DFT results

[r²SCAN] orthorhombic Cu₂PtNiAl₄ in Fmm2: volume = 13.0 Å³/atom
[vdW-DF-cx] rhombohedral BiNiO₃ (bismuth nickel oxide) in R3c: theoretical band gap = 0.00 eV; vs experiment: BiNiO3 (triclinic distorted perovskite, P-1): band gap 1.1 eV (powder, soft X-ray emission and absorption)
[GGA-PBEsol] orthorhombic BaPdPt₂O₆ in Cmmm: density of states within about 0.2 eV of the Fermi level = 0.296 states/eV per atom, shear modulus (Hill average) = 50.97 GPa, Young's modulus (Hill average) = 139.9 GPa, Poisson's ratio (Hill average) = 0.372, longitudinal speed of sound in a polycrystal = 5.153 km/s, transverse speed of sound in a polycrystal = 2.323 km/s
[r²SCAN+D3(BJ)] monoclinic HfSn₂S₂Se₄ in Cm, +0.8% [010] uniaxial strain: energy relative to the unstrained cell = 0.543 meV/atom, uniaxial stress, positive in tension = 0.897 GPa
[r²SCAN+D3(BJ)] SrBi2O4 in C2/m, -3% biaxial strain in the (100) plane: mean electron mass = 0.56 m_e
[LDA] orthorhombic VFe in Imma (remark: doubtful): energy of formation = -0.17 eV/atom
[MACE-MPA-0 (machine-learned potential)] Cd2GeO4 in I4/mmm: volume = 12.0 Å³/atom; vs experiment: Cd2GeO4 (Pnma): volume 13.54 Å³/atom (diffraction)
[MEAM (force field)] Pt7Cu in Fm-3m, +1% uniaxial strain along [111]: volume = 14.8 Å³/atom; vs experiment: unstrained Pt7Cu (Fm-3m): volume 14.77 Å³/atom (diffraction)
[MS-B86bl] Ag3Cu in Pmmn: density of states within about 0.2 eV of the Fermi level = 0.301 states/eV per atom
[GAM] trigonal LiAg₂TlSe₂ in P3̄m1 (remark: doubtful: the gap is so narrow that the bands may be inverted): hole mass (harmonic mean over directions) = 0.105 m_e
[r²SCAN] Ag3Mn3VTe8 in R-3m: net moment = 0.89 μB/atom
[GGA-PBEsol] tetragonal CaMgZnSi₂ in I4̄m2 (remark: without LO-TO splitting): top optical phonon = 429 cm-1
[LDA] CdCu2I4 in I-42m: mean electron mass = 0.19 m_e
[GGA-PBEsol] CoNiP in P4/nmm (remark: without LO-TO splitting): top optical phonon = 507 cm-1
[r²SCAN] hexagonal chromium heminitride: lattice constant a = 4.763 Å, lattice constant c = 4.384 Å, density = 6.827 g/cm³, mean distance to the nearest neighbour = 1.914 Å, shortest distance from Cr to its first shell of neighbours = 1.908 Å, longest distance from Cr to its first shell of neighbours = 1.936 Å; vs experiment: a = 4.818, c = 4.49 Å (hexagonal), density 6.51 g/cm³ (hexagonal, theoretical density)
[GGA-PBEsol] monoclinic K₂PdCd₂Cl₈ in C2/m: density = 3.535 g/cm³, mean distance to the nearest neighbour = 2.483 Å, lattice constant a = 11.51 Å, lattice constant b = 6.524 Å, lattice constant c = 9.037 Å, β of the conventional cell = 106.4 °
[PBE0-1/3] tetragonal Sr₂Ca₂AsBiO in I4mm: onset of strong absorption (10 per μm) = 3.692 eV, reflectance at 589 nm = 19.93 %, refractive index at 589 nm = 2.612, extinction coefficient at 589 nm = 0.000, refractive index at 193 nm = 2.117, extinction coefficient at 193 nm = 1.934
[GGA-PBEsol] orthorhombic PbCuPt₂O₆ in Cmmm: spin polarisation near the Fermi level = -29.50 %, largest spin moment on one atom = 0.246 μB
[r²SCAN] tetragonal BaSr₂CdSb₂O in I4mm: density of states within about 0.2 eV of the Fermi level = 0.138 states/eV per atom
[GAM] trigonal TiAuB in P3̄m1: volume = 13.2 Å³/atom
[HSE] Ba3Be3As2PH3 in R3, +2.4% biaxial strain in the (10-10) plane: theoretical smallest direct gap = 2.630 eV, mean in-plane stress, positive in tension = 2.808 GPa
[PBEsol0] tetragonal GeTe₂ (germanium ditelluride) in P4₁2₁2: theoretical smallest direct gap = 2.362 eV
[HSE] tetragonal Mg₂Cu₂BiSb in P4̄m2: density of states within about 0.4 eV of the Fermi level = 0.116 states/eV per atom, shear modulus (Hill average) = 34.76 GPa, Young's modulus (Hill average) = 88.48 GPa, elastic constant C11 = 117.5 GPa, elastic constant C12 = 28.31 GPa, elastic constant C13 = 49.05 GPa
[DSH] monoclinic HfH₂Se₂ in C2/m: theoretical band gap = 1.46 eV
[HSE] β-MoSi2 in P6222: lattice constant a = 4.570 Å, lattice constant c = 6.552 Å, density = 6.396 g/cm³, mean distance to the nearest neighbour = 2.546 Å, shortest distance from Si to its first shell of neighbours = 2.540 Å, longest distance from Si to its first shell of neighbours = 2.661 Å; vs experiment: a = 4.642 Å (CrSi2 type (C40), high-temperature), density 6.29 g/cm³ (C40, hexagonal, X-ray)
[r²SCAN] MgIr2Sn2 in P4/nmm (remark: doubtful): volume = 20.4 Å³/atom
[r²SCAN+D3(BJ)] triclinic C₁₈H₁₂N₂Se₂ in P1̄, under 4 GPa: volume = 8.9 Å³/atom
[WC] tetragonal Ba₂Au₄CuGe₃ in P4̄m2: density of states within about 0.2 eV of the Fermi level = 0.422 states/eV per atom
[GGA-PBEsol] tetragonal Ba₂RuPbS₆ in P4/mmm, under 3 GPa: net moment = 0.30 μB/atom
[TM] Cd2SnGeAs4 in Ama2 (remark: doubtful: it includes the strain energy of another functional's geometry): energy of formation = 0.03 eV/atom
[PET-MAD-S 1.6 (machine-learned potential)] orthorhombic HfPtGe in Pnma, with the lattice vectors of WPtGe: shear modulus (Hill average) = 62.56 GPa, Young's modulus (Hill average) = 173.2 GPa, Poisson's ratio (Hill average) = 0.384, longitudinal speed of sound in a polycrystal = 4.511 km/s, transverse speed of sound in a polycrystal = 1.957 km/s, elastic Debye temperature = 266.1 K
[LDA] trigonal HfPt₂S₂Se₄ in P3m1 (remark: doubtful: it includes the strain energy of another functional's geometry): energy of formation = -0.78 eV/atom